Within PET-OMat-S+D3(BJ) (machine-learned potential), orthorhombic K₃TaNb₂O₉ [Cmmm] (-0.5% uniaxial strain along [010]) is found to have an average volume per atom of 13 Å³ per atom.
YInGa2O6 [P-3m1] was studied in DFT-PBE, where its average volume per atom equals 12 Å³ per atom.
Within SevenNet-l3i5 (machine-learned potential), orthorhombic HfWNi₂ [Pmmm] (remark: doubtful: it relaxed to a cell whose proportions differ from the given one's by over 8%) is found to have an average volume per atom of 15 Å³ per atom.
rhombohedral GaAl₃O₆ [R3̄] (R-3 order with 12% unlike pairs) was studied in DFT-PBE, where its average volume per atom equals 9 Å³ per atom.
orthorhombic Na₂FeO₄ [Cmcm] (spins alternating (001) planes) was studied in DFT-PBE, where its average volume per atom equals 14 Å³ per atom.
orthorhombic BC₂N [Pmm2] was studied in LAK, where its average volume per atom equals 6 Å³ per atom.
tetragonal GeSb₂Se₄ [I4̄m2] was studied in PET-OMat-S (machine-learned potential), where its average volume per atom equals 27 Å³ per atom.
cubic Al₃Mn [Pm3̄m] was studied in SevenNet-0 (machine-learned potential), where its average volume per atom equals 14 Å³ per atom.
orthorhombic HfSiO₄ [Cmmm] was studied in DFT-PBEsol, where its average volume per atom equals 10 Å³ per atom. In the lab, HfSiO4 (I41/amd) shows a volume of 10.73 Å³/atom (diffraction).
Within DFT-r2SCAN, trigonal CaMg₂As₂ [P3̄m1] is found to have an average volume per atom of 23 Å³ per atom. Experiment gives it a volume of 23.26 Å³/atom (diffraction).
tetragonal IrCu₂ [I4/mmm] (-1% biaxial strain in the (110) plane) was studied in DFT (LDA), where its average volume per atom equals 12 Å³ per atom.
Within MACE-MPA-0 (machine-learned potential), In2GaAlO6 [Cm] is found to have an average volume per atom of 13 Å³ per atom.
trigonal ScAlN₂ [P3m1] (at 3 GPa) was studied in DFT-PBE, where its average volume per atom equals 12 Å³ per atom.
Within DFT-r2SCAN, cubic SnSi₇ [P4̄3m] (+0.5% uniaxial strain along [110]) is found to have an average volume per atom of 22 Å³ per atom.
Within DFT-PBE, rhombohedral Rb₂Cs₂PBr [R3̄m] is found to have an average volume per atom of 51 Å³ per atom.
tetragonal Nb₂SiC [P4/mmm] (-1% biaxial strain in the (001) plane) was studied in DFT-PBEsol, where its average volume per atom equals 14 Å³ per atom.